Calculations on Th5C2As4 in I4/m with DFT-r2SCAN yield a mass density of 9.27 g/cc, an E_compound − E_competing phases of 4 meV atom⁻¹, a cohesive energy of 6.42 eV per atom and a D(E_F) of 0.51 per eV per atom.
Calculations on iron chromium oxide (Fe4CrO8) in Cm, No. 8 with r²SCAN+U yield a formation energy of -1.64 eV per atom.
With r²SCANh, we obtain for CaSiAs2 in I-42d, No. 122 a net spin moment of 0.00 μB/atom.
With r²SCAN+U, we obtain for LiMn2O4 in R-3m an atomic volume of 10.2 Å³/atom. In the lab, LiMn2O4 (Fd-3m) shows a volume of 10.01 Å³/atom (diffraction).
With r²SCAN+U, we obtain for NiMn12Cl20F6 in P-3, No. 147 an atomic volume of 21.9 Å³/atom.
Calculations on La8Mg3NiMn4O24 in R-3, No. 148 with r²SCAN+rVV10 yield an atomic volume of 11.5 Å³/atom.
With PBEsol, harmonic, we obtain for RaRhO3 in P63/mmc a lowest non-acoustic phonon frequency at Γ using the PBEsol functional (negative values denote imaginary modes) of -9 1/cm, a highest zone-centre vibrational frequency in PBEsol neglecting LO–TO splitting of 620 1/cm, a minimum phonon wavenumber over wave vectors that double the unit cell (DFT-PBEsol, negative when imaginary) of -30 1/cm, a most negative imaginary-mode wavenumber calculated with the PBEsol functional (0 if none) of -30 1/cm and an ω_max (PBEsol phonons) of 626 1/cm.
With HSE06+D3, we obtain for manganese chromium hafnium nitride (Mn2CrHf2N5) in R3m, No. 160 a net spin moment of 0.00 μB/atom.
With r²SCAN+rVV10, we obtain for KNbO2S in P4mm, No. 99 a formation energy of -2.24 eV per atom.
Calculations on copper magnesium bromide (Cu3MgBr5) in Cm, No. 8 with r²SCAN+rVV10 yield a shear modulus of 9 GPa and an elastic modulus (E) of 24 GPa.
Calculations on intermetallic Tc3Al in Fm-3m, No. 225 with DFT-r2SCAN yield a net spin moment of 0.00 μB/atom.
Calculations on manganese technetium oxide (MnTcO3) in P-1, No. 2 with r²SCAN+U yield an atomic volume of 11.2 Å³/atom.